Calculated properties

According to GGA-PBE, a 2D slab of HfTiS6 (+1% in-plane biaxial strain) has a calculated band gap of 0.6 eV.
According to PET-OMAD-S (machine-learned potential), hexagonal Sc3V3N8 (space group P-6) has a shear modulus (Hill average) of 10.92 GPa, a Young's modulus (Hill average) of 31.82 GPa, an elastic constant C11 of 126.0 GPa, an elastic constant C12 of 124.4 GPa, an elastic constant C13 of 98.20 GPa and an elastic constant C33 of 231.8 GPa.
According to r²SCAN, monoclinic SnSi7C8 (space group Pm) (+6.75% shear deformation between [010] and [001]) has a calculated band gap of 1.7 eV.
At the r²SCAN level, In2NAs (space group Pmn21) shows a volume of 21 Å³ per atom.
At the PET-OMAD-S (machine-learned potential) level, orthorhombic PtAuSn8 (space group C222) shows a shear modulus (Hill average) of 13.50 GPa and a Young's modulus (Hill average) of 37.79 GPa.
According to GGA-PBE, Ge2SeTe (space group R-3m) has a bulk modulus of 54 GPa. When Ge2SeTe (alloy, R3m) is measured, the bulk modulus is 43 GPa (synchrotron powder XRD in a diamond anvil cell).
According to GFN1-xTB (tight binding), monoclinic In2Al3NP4 (space group Cm) (+2% (010) biaxial strain) has an energy relative to the unstrained cell of 6.344 meV/atom and a mean in-plane stress, positive in tension of 2.389 GPa.
According to rev-vdW-DF2, GaAlAsSb (space group Pmm2) has an energy of formation of -0.2 eV per atom.